First-principles data

compound	symmetry	case	functional	remark	result	measured
Li2ZnSnTe4	I-42m	-	PBEsol+D3(BJ)	-	calculated smallest direct gap 0.569 eV	-
In2AlN3	P3m1, no. 156	ε_biax = -3% in the (0001) plane, all other strains zero	HSE06	-	calculated smallest direct gap 1.437 eV	-
Pb3GeS3Se	Pmmm, no. 47	-	HSE06	-	calculated smallest direct gap 0.362 eV; hole mass (harmonic mean over directions) 0.115 m_e	-
ordered Mg0.25Cd0.25Zn0.5S	P-42m, no. 111	-1% (001) biaxial strain	PBEsol+D3(BJ)	-	calculated smallest direct gap 2.070 eV	-
bismuth oxysulfide (Bi2O2S)	Pnnm, no. 58	+1% strain along [001], no Poisson relaxation	RS-DDH	-	calculated smallest direct gap 1.931 eV	-
ordered MgHf0.5Ti0.5O3	R3, no. 146	+1.5% uniaxial strain parallel to [0001]	HSE06	-	calculated smallest direct gap 5.487 eV	-
Ca4PbTe5	I4/mmm, no. 139	-	r2SCAN	-	calculated smallest direct gap 1.614 eV	-
ordered GeSe0.5Te0.5	R3m, no. 160	-1.5% uniaxial strain parallel to [1-100]	HSE06	-	calculated smallest direct gap 1.507 eV	-
BaBeGeO4	Cm	-	HLE17	-	calculated smallest direct gap 5.376 eV	-
ordered Mg0.5Zn0.5O	P-4m2, no. 115	at 15 GPa	DD-r2SCANH	-	calculated smallest direct gap 5.240 eV	Mg0.5Zn0.5O (alloy, P63mc): band gap 4.5 eV (film)
magnesium telluride (MgTe)	F-43m, no. 216	+1% uniaxial strain parallel to [001]	HSE06	-	calculated smallest direct gap 3.227 eV	unstrained MgTe (F-43m): band gap 3.5 eV (quoted in the Experimental column of Table 1)
ordered Mg0.25Cd0.75S	P-43m, no. 215	-0.8% (001) biaxial strain	HSE06	-	calculated smallest direct gap 2.640 eV; energy relative to the unstrained cell 0.526 meV/atom; mean in-plane stress, positive in tension -0.427 GPa	-
ordered Mg0.375Zn0.625O	P3m1, no. 156	-	r2SCAN+rVV10	-	calculated smallest direct gap 1.791 eV	-
GaAl2Sb3	I-4m2, no. 119	-	GW (G0W0 from r2SCAN)	-	calculated smallest direct gap 1.515 eV	-
SnCl3Br	Pmn21, no. 31	at 4.5 GPa	HSE06+D3	-	calculated smallest direct gap 3.962 eV	-
BaSrCa2P2O	I4mm, no. 107	-1% uniaxial strain parallel to [001]	HSE06	-	calculated smallest direct gap 1.469 eV; energy relative to the unstrained cell 0.672 meV/atom; uniaxial stress, positive in tension -0.891 GPa	-
Au2ZnSnSe3S	Cm, no. 8	-	GW (G0W0 from HSE06)	-	calculated smallest direct gap 0.701 eV	-
FrRb2TaO4	I-42m, no. 121	-	HSE06	-	calculated smallest direct gap 4.834 eV	-
TiZrSnSe6	R3, no. 146	fixed HfZrSnSe6 cell	HSE06	-	calculated smallest direct gap 1.040 eV	-
Mg2CdZn3O6	P3m1, no. 156	-1.6% (10-10) biaxial strain	DD-r2SCANH	-	calculated smallest direct gap 4.104 eV	-
CdInAlSe3Te	P1	+1.2% uniaxial strain along [100]	HSE06	-	calculated smallest direct gap 2.138 eV	-
Au2AsPO8	C2, no. 5	+3.6% uniaxial strain parallel to [010]	SCAN+rVV10	doubtful: it relaxed to a cell whose proportions differ from the given one's by over 8%	calculated smallest direct gap 2.596 eV	-
ordered Sr0.75Ba0.25S	P4/mmm, no. 123	-	HSE06	-	calculated smallest direct gap 3.303 eV	-
ordered Sr0.5Ca0.5S	R-3m, no. 166	+2% (10-10) biaxial strain	DD-RSH-CAM	-	calculated smallest direct gap 4.766 eV	-
SrCaNCl	P63mc, no. 186	-	HSE12s	-	calculated smallest direct gap 3.372 eV	-
CaGe3S4	Pm, no. 6	ε_biax = +2.4% in the (010) plane, all other strains zero	r2SCANh	-	calculated smallest direct gap 1.252 eV	-
LiTlCl2	Cmcm, no. 63	fixed LiTlBr2 cell	DD-r2SCANH	-	calculated smallest direct gap 6.326 eV	-
ZrRuFeSn	F-43m, no. 216	+2.4% uniaxial strain parallel to [110]	HSEsol	-	calculated smallest direct gap 1.038 eV; energy relative to the unstrained cell 8.810 meV/atom; uniaxial stress, positive in tension 7.594 GPa	-
ordered AgIn0.5Al0.5Se2	I-4, no. 82	-	r2SCAN	-	calculated smallest direct gap 1.031 eV	-
beryllium hydride (BeH2)	I-42d, no. 122	-1.2% uniaxial strain parallel to [100]	HSE06	-	calculated smallest direct gap 7.078 eV	-
LiAlI4	I-4	-	DD-r2SCANH	-	calculated smallest direct gap 6.079 eV	-
ordered Cd0.2Zn0.8S0.2Se0.8	Imm2, no. 44	-	r2SCAN	-	calculated smallest direct gap 1.665 eV	-